First-principles data

Fe2CoNi (P4/mmm) by EAM (force field) -> elastic stiffness coefficient c44 97.55 GPa
CuAlHfTiO6 (R3) by MACE-MPA-0 (machine-learned potential) -> elastic stiffness coefficient c44 56.53 GPa, highest Gamma-point phonon wavenumber of the calculated cell 676.4 cm^-1, E_mix (ref. CuAlTi2O6 and CuAlHf2O6, both R3) 14.26 meV per atom, ν (Hill average) 0.332, polycrystalline longitudinal elastic wave velocity v_l 6.325 km/s, polycrystalline shear wave velocity 3.173 km/s
SnIrO4 (I41md) by GGA-PBEsol -> elastic stiffness coefficient c44 90.17 GPa, ν (Hill average) 0.339, polycrystalline longitudinal elastic wave velocity v_l 6.201 km/s, polycrystalline shear wave velocity 3.058 km/s, Debye temperature derived from elastic moduli 453.6 K
CsRbPtCl3Br3 (R3m) by GGA-PBE -> elastic stiffness coefficient c44 4.47 GPa, highest Gamma-point phonon wavenumber of the calculated cell 302.2 cm^-1, E_mix (ref. Rb2PtCl3Br3 and Cs2PtCl3Br3, both R3m) 1.940 meV per atom
Al2AsSb (Cm) by MACE-MPA-0+D3(BJ) (machine-learned potential) -> elastic stiffness coefficient c44 25.16 GPa
Si3GeSn2 (P3m1) by MACE-MPA-0 (machine-learned potential) -> elastic stiffness coefficient c44 24.11 GPa, ν (Hill average) 0.327, hardness (Vickers, empirical estimate) 3.986 GPa, polycrystalline longitudinal elastic wave velocity v_l 4.905 km/s, polycrystalline shear wave velocity 2.489 km/s, Debye temperature derived from elastic moduli 281.8 K
CuGaSe2 (P-4m2) by LDA (remark: doubtful) -> elastic stiffness coefficient c44 44.60 GPa, ν (Hill average) 0.318, polycrystalline longitudinal elastic wave velocity v_l 4.553 km/s, polycrystalline shear wave velocity 2.352 km/s, Debye temperature derived from elastic moduli 283.6 K [experiment: CuGaSe2 (chalcopyrite, I-42d): Debye temperature = 275 K]
NbSi2C3 (P3m1) by MACE-MPA-0 (machine-learned potential) -> elastic stiffness coefficient c44 84.21 GPa, ν (Hill average) 0.279, polycrystalline longitudinal elastic wave velocity v_l 8.411 km/s, polycrystalline shear wave velocity 4.655 km/s, Debye temperature derived from elastic moduli 677.2 K
In2PSb (P3m1) by PET-OMAD-S (machine-learned potential) -> elastic stiffness coefficient c44 18.05 GPa
K4SeTe (R-3m) by MACE-MPA-0 (machine-learned potential) -> elastic stiffness coefficient c44 8.15 GPa
LaFeO3 (Pm-3m) by LDA -> elastic stiffness coefficient c44 96.46 GPa, max. atomic spin moment m_s 2.068 Bohr magnetons, ν (Hill average) 0.303, polycrystalline longitudinal elastic wave velocity v_l 6.812 km/s, polycrystalline shear wave velocity 3.619 km/s, Debye temperature derived from elastic moduli 547.3 K [experiment: LaFeO3 (orthorhombic perovskite, Pnma): ordered moment = 3.9 μB (for Fe)]
WRuAl (P-62m) by PET-OMat-S (machine-learned potential) -> elastic stiffness coefficient c44 76.18 GPa, highest Gamma-point phonon wavenumber of the calculated cell 446.2 cm^-1
InAlSe3 (R3c) by PET-OMat-S+D3(BJ) (machine-learned potential) -> elastic stiffness coefficient c44 22.86 GPa, ν (Hill average) 0.325, polycrystalline longitudinal elastic wave velocity v_l 4.383 km/s, polycrystalline shear wave velocity 2.234 km/s, Debye temperature derived from elastic moduli 263.1 K
MnFe2 (P-3m1) by MEAM (force field) -> elastic stiffness coefficient c44 62.99 GPa
CrMo3C2N2 (P-3m1) by MACE-MPA-0 (machine-learned potential) -> elastic stiffness coefficient c44 134.4 GPa, ν (Hill average) 0.317, polycrystalline longitudinal elastic wave velocity v_l 8.452 km/s, polycrystalline shear wave velocity 4.378 km/s, Debye temperature derived from elastic moduli 685.0 K
GdRuPdSi2 (I-4m2) by SevenNet-l3i5 (machine-learned potential) -> elastic stiffness coefficient c44 46.58 GPa
Al5Ga3B2As10 (R3m) by PET-OMat-S (machine-learned potential) -> elastic stiffness coefficient c44 38.47 GPa, highest Gamma-point phonon wavenumber of the calculated cell 617.8 cm^-1
Cd2Zn3S3Se2 (R3m) by Stillinger-Weber (force field) -> elastic stiffness coefficient c44 32.76 GPa
Cd4Hg4TeS3Se4 (R3m) by PET-OMAD-S (machine-learned potential) -> elastic stiffness coefficient c44 11.21 GPa, highest Gamma-point phonon wavenumber of the calculated cell 259.1 cm^-1, E_mix (ref. CdHgSSe and CdHgTeSe, both R3m) 6.638 meV per atom
Ag4AlIn3 (P-6m2) by PET-OMAD-S (machine-learned potential) -> elastic stiffness coefficient c44 24.79 GPa, highest Gamma-point phonon wavenumber of the calculated cell 232.7 cm^-1, E_mix (ref. AgAl and AgIn, both P-6m2) 17.93 meV per atom, ν (Hill average) 0.378, polycrystalline longitudinal elastic wave velocity v_l 3.377 km/s, polycrystalline shear wave velocity 1.497 km/s
Lu3GaO6 (R-3) by SevenNet-l3i5 (machine-learned potential) -> elastic stiffness coefficient c44 63.40 GPa, highest Gamma-point phonon wavenumber of the calculated cell 626.3 cm^-1, ν (Hill average) 0.316, polycrystalline longitudinal elastic wave velocity v_l 5.318 km/s, polycrystalline shear wave velocity 2.758 km/s, Debye temperature derived from elastic moduli 391.7 K
AuAg9In2 (P4/mmm) by SevenNet-l3i5 (machine-learned potential) -> elastic stiffness coefficient c44 11.73 GPa, ν (Hill average) 0.435
InGaBi2 (P3m1) by MACE-MPA-0 (machine-learned potential) -> elastic stiffness coefficient c44 10.40 GPa
TaRuCoAl (P4mm) by MACE-MPA-0 (machine-learned potential) -> elastic stiffness coefficient c44 94.70 GPa, ν (Hill average) 0.311, polycrystalline longitudinal elastic wave velocity v_l 5.671 km/s, polycrystalline shear wave velocity 2.971 km/s, Debye temperature derived from elastic moduli 410.6 K
Cd3HgSTe3 (P3m1) by SevenNet-0 (machine-learned potential) -> elastic stiffness coefficient c44 8.83 GPa, ν (Hill average) 0.382
Co5Ge2Si3 (P4/mmm) by MACE-MPA-0 (machine-learned potential) -> elastic stiffness coefficient c44 19.47 GPa
InSc3O6 (R3) by MACE-MPA-0 (machine-learned potential) -> elastic stiffness coefficient c44 76.44 GPa, highest Gamma-point phonon wavenumber of the calculated cell 606.7 cm^-1, ν (Hill average) 0.298, polycrystalline longitudinal elastic wave velocity v_l 7.548 km/s, polycrystalline shear wave velocity 4.048 km/s, Debye temperature derived from elastic moduli 582.9 K
Si5Ge3Sn2 (R3m) by PET-OMat-S (machine-learned potential) -> elastic stiffness coefficient c44 35.07 GPa
Li2TaNbO6 (R3) by GGA-PBEsol -> elastic stiffness coefficient c44 74.44 GPa, ν (Hill average) 0.238, polycrystalline longitudinal elastic wave velocity v_l 6.069 km/s, polycrystalline shear wave velocity 3.559 km/s, Debye temperature derived from elastic moduli 536.4 K
KNaI2 (R-3m) by PET-OMat-S (machine-learned potential) -> elastic stiffness coefficient c44 8.55 GPa, ν (Hill average) 0.279, polycrystalline longitudinal elastic wave velocity v_l 2.580 km/s, polycrystalline shear wave velocity 1.428 km/s, Debye temperature derived from elastic moduli 138.2 K
Ga5P2As2Sb (R3m) by PET-MAD-S 1.6+D3(BJ) (machine-learned potential) -> elastic stiffness coefficient c44 36.32 GPa, ν (Hill average) 0.248, hardness (Vickers, empirical estimate) 6.119 GPa, polycrystalline longitudinal elastic wave velocity v_l 4.904 km/s, polycrystalline shear wave velocity 2.838 km/s, Debye temperature derived from elastic moduli 332.1 K
KLuF4 (R-3m) by GGA-PBEsol -> elastic stiffness coefficient c44 30.26 GPa, ν (Hill average) 0.275, polycrystalline longitudinal elastic wave velocity v_l 4.327 km/s, polycrystalline shear wave velocity 2.412 km/s, Debye temperature derived from elastic moduli 322.6 K